Computed values

Task: estimate the PBEsol result for zincblende boron arsenide (-1.6% (111) biaxial strain).
Answer: harmonic average of the effective mass of holes over crystal directions 0.239 m0, Voigt–Reuss–Hill shear modulus 134.4 GPa, modulus of elasticity (Hill average) 313.7 GPa, strain-induced change in total energy 8.425 meV atom⁻¹ and average of the two in-plane principal stresses (tension taken as positive) -6.366 GPa
In the lab, unstrained BAs (cubic, F-43m) shows a Young's modulus of 388 GPa (single crystal). In the lab, unstrained BAs (zinc blende, F-43m) shows a shear modulus of 128 GPa (single crystal, from measured elastic constants).